Pb2CN2Cl2 (C2/m); HLE17; calculated band-gap energy: 3.44 eV
ZrNi3Ge2Si2 (Pm), +5.4% shear strain between [010] and [100]; MS0; calculated band-gap energy: 0.00 eV
cadmium lanthanum manganese oxide (CdLa2MnO6) (R3), R3 order with 43% unlike pairs; r2SCAN; E_form: -2.70 eV atom⁻¹
B2PN (Cmm2), Pmm2 order with 67% unlike pairs; r²SCAN+rVV10; ΔE relative to the Amm2 configuration: 13.90 meV/atom
silver zinc gallium selenide (AgZnGaSe3) (Cm); MACE-MPA-0 (machine-learned potential); bulk modulus B0: 50 GPa
ordered MgS0.25Se0.5Te0.25 (C222), +1.6% uniaxial strain along [001], other dimensions held; PBEsol; direction-averaged hole mass mh (harmonic mean): 1.354 m₀; ΔE vs. the undeformed cell: 1.168 meV/atom; uniaxial stress (+ tensile, − compressive): 0.907 GPa
zinc vanadium sulfide (ZnV2S6) (C2/m); optB88-vdW (remark: doubtful); average DOS within approximately ±0.2 eV of the Fermi level: 0.518 states/eV per atom
SrMgSCl2 (P2/m); LDA; calculated smallest valence-to-conduction band gap at the same k-point: 2.847 eV
barium indium antimonide (BaIn4Sb2) (C2/m), +2.25% shear strain between [001] and [010]; r2SCAN; average DOS within approximately ±0.2 eV of the Fermi level: 0.259 states/eV per atom
C14H4Br6N4 (P-1); PET-MAD-S 1.6+D3(BJ) (machine-learned potential); E_form: 0.04 eV atom⁻¹
NbO (niobium monoxide) (Pm-3m); OFR2; cell volume per atom: 12.3 A^3/atom [lab value: volume = 12.44 Å³/atom (diffraction)]
rubidium palladium platinum oxide (Rb2PdPtO4) (Amm2); LDA; average DOS within approximately ±0.2 eV of the Fermi level: 0.772 states/eV per atom